Computed values

beta-V2O5 [No. 11] | HSE06 | calculated band gap 2.89 eV [experiment: V2O5 (Pmmn): band gap 2.2 eV (indirect)]
Ba2Mn2O5 [No. 5] | HSE06 | calculated band gap 2.78 eV
MgW9O24 [No. 146] | r2SCAN+U | calculated band gap 1.31 eV
FeRu2RhAl5 [No. 63] | r²SCAN | calculated band gap 0.00 eV
LaW2N3 [No. 139] | r²SCAN | calculated band gap 0.00 eV
Ca2RuO5 [P212121] | HSE06 | calculated band gap 1.82 eV
V5Tc5O24 [No. 5] | HSE06 | calculated band gap 1.53 eV
Sc2S3 [No. 167] | HSE06 | calculated band gap 2.59 eV [experiment: Sc2S3 (Fddd): band gap 2.53 eV (powder, diffuse reflection spectroscopy)]
FrRb2NaRu2O8 [No. 164] | HSE06 | calculated band gap 2.62 eV
FeNiAs [No. 129], without spin polarization | r²SCAN | calculated band gap 0.00 eV
K6MnGa3O8(OH)4F2 [No. 1] | r²SCAN | calculated band gap 0.85 eV
β-ZrMo2O8 | HSE06 | calculated band gap 4.35 eV